Calculations on CuNiGeO4 [Imma] with r2SCAN+U yield a volume of 10 Å³/atom.
With r2SCAN+rVV10, we obtain for A7 P [R-3m] a volume of 16 Å³/atom. In experiments on P (Cmce), the volume is 19.03 Å³/atom (293 K, diffraction).
With HSE06, we obtain for Ga3AlBi4 [P-43m] a volume of 32 Å³/atom.
With r2SCAN, we obtain for Rb2VF4 [I4/mmm] a volume of 17 Å³/atom.